Debye temperature: calculated and measured

La3Pt4 (R-3)
- calculated, DFT (r2SCAN): 165 K
- measured: 178 K (with under 20% LaPt₂ impurity, from the heat capacity, on a polycrystal)

hcp Dy (P63/mmc)
- calculated, DFT (PBE): 180 K
- calculated, DFT (PBEsol): 181 K
- calculated, DFT (LDA): 180 K
- measured: 158 K (hcp, calorimetric)
- measured: 186 K

spinel CdCr2S4 (Fd-3m)
- calculated, DFT (r2SCAN): 355 K
- calculated, DFT (PBE): 342.6 K
- calculated, r²SCAN+rVV10: 350.6 K
- measured: 415 K (spinel, 172 to 673 K, calorimetric, heat capacity)

α-CaF2
- calculated, DFT (LDA): 531.6 K
- calculated, PBE0: 506 K
- calculated, DFT (r2SCAN): 518 K
- measured: 475 K (calorimetric, Debye fit to heat capacity data, heat capacity fit)
- measured: 474 K (fluorite, calorimetric)

FeF2 (P42/mnm)
- calculated, DFT (PBEsol): 405.2 K
- calculated, PET-OMat-S (machine-learned potential): 408.5 K
- calculated, DFT (r2SCAN): 414.7 K
- measured: 298 K (powder, bulk sample, from Mössbauer data, Mössbauer spectroscopy)

rock-salt NaF
- calculated, DFT (PBEsol): 480.8 K
- calculated, DFT (r2SCAN): 504 K
- calculated, PBE0: 485 K
- measured: 474.5 K (NaCl structure, from elastic constants)

La2O2(SO4) (C2/c)
- calculated, PBE0: 380 K
- calculated, hybrid DFT (HSE06): 379 K
- calculated, DFT (r2SCAN): 382 K
- measured: 360 K (powder, calorimetric, common value for Y, La and Eu compounds, +/-50 K, heat-pulse calorimetry)

C15 ZrV2
- calculated, DFT (r2SCAN): 310 K
- calculated, DFT (PBE): 149 K
- calculated, DFT (LDA): 218 K
- measured: 230 K (from the room-temperature elastic constants, on a polycrystal)
- measured: 219 K (Laves phase, calorimetric)
- measured: 229.5 K (polycrystal, 295 K, from elastic constants, resonant ultrasound spectroscopy)

YSn3 (Pm-3m)
- calculated, PET-MAD-S 1.6 (machine-learned potential): 134.3 K
- calculated, DFT (LDA): 200.5 K
- measured: 210 K (calorimetric)

perovskite CaRuO3
- calculated, DFT (r2SCAN): 573 K
- measured: 370 K (orthorhombic distorted perovskite, ceramic, calorimetric, from T^3 term, 3-10 K, thermal-relaxation calorimetry)

CaFe4As3 (Pnma)
- calculated, DFT (r2SCAN): 334 K
- measured: 312 K (orthorhombic, single crystal, calorimetric, relaxation calorimetry)

Bi2SnTe4 (R-3m)
- calculated, r²SCAN+rVV10: 172 K
- measured: 184 K (single crystal, calorimetric, T^3 term of low-temperature heat capacity)